{"compound": "LiSc2Ir", "space_group": "P4/mmm", "method": "GGA-PBEsol", "cell volume per atom [Å3/atom]": 18.9}
{"compound": "Nb2ReTc intermetallic", "space_group": "Fm-3m, no. 225", "method": "r²SCAN", "cell volume per atom [Å3/atom]": 16.1}
{"compound": "GaBaSbO", "space_group": "R3m, no. 160", "method": "r²SCAN", "cell volume per atom [Å3/atom]": 26.2}
{"compound": "Th2O2NF", "space_group": "R-3m, no. 166", "method": "r²SCAN", "cell volume per atom [Å3/atom]": 15.2}
{"compound": "Pt6ZnGa intermetallic", "space_group": "Fm-3m, no. 225", "method": "r²SCAN", "cell volume per atom [Å3/atom]": 14.9}
{"compound": "ErOBr", "space_group": "R-3m", "method": "r²SCAN+rVV10", "cell volume per atom [Å3/atom]": 20.0}
{"compound": "BiTe", "space_group": "Fm-3m", "method": "r²SCAN", "cell volume per atom [Å3/atom]": 33.8, "experiment": "volume 33.85 Å³/atom (diffraction)"}
{"compound": "cobalt aluminum silicide Co2AlSi3", "space_group": "P-4m2, no. 115", "method": "r²SCAN", "cell volume per atom [Å3/atom]": 13.0}
{"compound": "potassium thallium telluride KTlTe2", "space_group": "R-3m, no. 166", "method": "r²SCAN+rVV10", "cell volume per atom [Å3/atom]": 35.0}
{"compound": "CaMgCd4 intermetallic", "space_group": "F-43m, no. 216", "method": "r²SCAN", "cell volume per atom [Å3/atom]": 23.6}
{"compound": "barium gallium hydride BaGaH5", "space_group": "R32, no. 155", "method": "r²SCAN", "cell volume per atom [Å3/atom]": 12.6}
{"compound": "PbGeS3", "space_group": "P21", "method": "r²SCAN+rVV10", "cell volume per atom [Å3/atom]": 24.9}